{"formula": "BaAl2O4", "sg": "C2", "case": "-1.2% uniaxial strain along [001]", "xc": "HSE06+BSE", "refractive index at 589 nm with excitons": 1.795, "measured": "unstrained BaAl2O4 (P63): refractive index 1.683 (at 589 nm)"}
{"formula": "GaAlN2", "sg": "R3m", "xc": "HSE06+BSE", "refractive index at 589 nm with excitons": 2.380}
{"formula": "CaAcGaO4", "sg": "I4mm, tetragonal", "xc": "HSE06+BSE", "refractive index at 589 nm with excitons": 2.128}
{"formula": "MgY2SiO6", "sg": "I4/m, tetragonal", "xc": "HSE06+BSE", "refractive index at 589 nm with excitons": 2.085}
{"formula": "Be2SSe", "sg": "P-4m2, tetragonal", "case": "[110] axis strained by +1.6%, remaining dimensions unchanged", "xc": "HSE06+BSE", "refractive index at 589 nm with excitons": 2.554}
{"formula": "Sr2ZrSnO6", "sg": "C2/m, monoclinic", "xc": "HSE06+BSE", "refractive index at 589 nm with excitons": 2.102}
{"formula": "LaCuS2", "sg": "P3m1, trigonal", "case": "at 3 gigapascals", "xc": "HSE06+BSE", "refractive index at 589 nm with excitons": 3.284}
{"formula": "B2NP", "sg": "I-42d, tetragonal", "case": "(001)-plane biaxial strain: -2.4%", "xc": "HSE06+BSE", "refractive index at 589 nm with excitons": 2.752}
{"formula": "SrCa2MgO4", "sg": "Cmmm", "xc": "HSE06+BSE", "refractive index at 589 nm with excitons": 2.040}
{"formula": "Rb2CaBrClI2", "sg": "Immm, orthorhombic", "xc": "HSE06+BSE", "refractive index at 589 nm with excitons": 1.930}
{"formula": "BaZrO3", "sg": "I4/mcm, tetragonal", "xc": "HSE06+BSE", "refractive index at 589 nm with excitons": 2.239}
{"formula": "GaAl2N3", "sg": "P-3m1, trigonal", "xc": "HSE06+BSE", "refractive index at 589 nm with excitons": 2.444, "measured": "GaAl2N3 (alloy, P63mc): refractive index 2.174 (film, in the basal plane, prism coupling at 632.8 nm)"}
{"formula": "MgGa2HfO6", "sg": "R3", "case": "-2.4% uniaxial strain along [11-20]", "xc": "HSE06+BSE", "refractive index at 589 nm with excitons": 2.062}
{"formula": "CsMgAuSe2", "sg": "Cmme", "xc": "HSE06+BSE", "refractive index at 589 nm with excitons": 2.489}
{"formula": "Rb2Zn2OSe2", "sg": "C2/m, monoclinic", "case": "uniaxial strain ε = +2% along [100]", "xc": "HSE06+BSE", "refractive index at 589 nm with excitons": 2.463}
{"formula": "MgZn2SSe2", "sg": "I-4m2", "xc": "HSE06+BSE", "refractive index at 589 nm with excitons": 2.646}